| Crystal | Symmetry | Case | experiment | Functional | Remark | Result |
|---|---|---|---|---|---|---|
| monoclinic NbW2MoS5Te3 | Pm | - | - | r²SCAN | - | DOS near E_F (about ±0.4 eV) 0.314 states/eV per atom |
| monoclinic PtPdTe4 | P21/c | ε_[001] = +2.4%, uniaxial | - | LDA | - | strain energy per atom 3.388 meV per atom; uniaxial stress (+ tensile, − compressive) 1.800 GPa |
| rhombohedral Y2ScGaN4 | R-3m | - | - | PET-OMAD-S (machine-learned potential) | without LO-TO splitting | ω_max(Γ) 613 cm-1 |
| rock-salt RbF | Fm-3m | -2% (110) biaxial strain | - | GGA-PBEsol | doubtful | directional harmonic mean hole mass ⟨1/m_h*⟩⁻¹ 2.849 mₑ |
| wurtzite SiC | - | - | volume = 10.34 Å³/atom (diffraction) | revPBE | - | average volume per atom 10.6 A^3/atom |
| L12 Fe3Au | - | - | - | GGA-PBEsol | - | minimum optical phonon frequency ω_min at the Γ point (imaginary modes negative) 138.5 cm-1 |
| In2GaSe3 | - | nanosheet, +1% uniaxial strain along the shortest lattice vector | - | GGA-PBEsol | - | directional harmonic mean hole mass ⟨1/m_h*⟩⁻¹ 3.086 mₑ; strain energy per atom 0.527 meV per atom; 2D uniaxial stress σ (positive in tension) 0.543 N/m |
| ZnO | - | - | shear modulus = 45.6 GPa (polycrystal, 298 K), Young's modulus = 129 GPa (approximate, value used for microwire), C11 = 209 GPa (bulk), C12 = 121.1 GPa (single crystal), C13 = 105.1 GPa (zincite, single crystal, 298 K) | revPBE+D3(BJ) | - | isotropic shear modulus μ (Hill approximation) 36.44 GPa; VRH-averaged elastic modulus E 100.1 GPa; elastic stiffness c11 183.7 GPa; elastic stiffness c12 113.9 GPa; elastic stiffness c13 98.44 GPa |
| trigonal Se | P3221 | - | a = 4.36, c = 4.96 Å (γ), density = 4.8 g/cm³ (hexagonal-rhombohedral, gray) | PBE+D3(BJ) | - | cell parameter a 4.061 Å; lattice constant c 5.133 Å; crystal density 5.367 g/cm3; mean distance to the closest neighbouring atom 2.444 Å; shortest Se nearest-neighbour distance 2.444 Å; longest Se–X distance (X = first-shell neighbor) 2.444 Å |
| PtSSe | - | nanosheet | - | r²SCAN | - | computed electronic band gap 1.74 eV |
| hexagonal ordered CdSe0.5S0.5 | P63mc | - | - | GGA-PBEsol | - | crystal density 5.265 g/cm3; mean distance to the closest neighbouring atom 2.554 Å; cell parameter a 4.215 Å; lattice constant c 13.77 Å; mean bond length between the Cd site and its 4 nearest neighbours 2.582 Å |
| tetragonal MgAl4 | I4/mmm | - | - | MACE-MPA-0 (machine-learned potential) | - | average volume per atom 17.5 A^3/atom |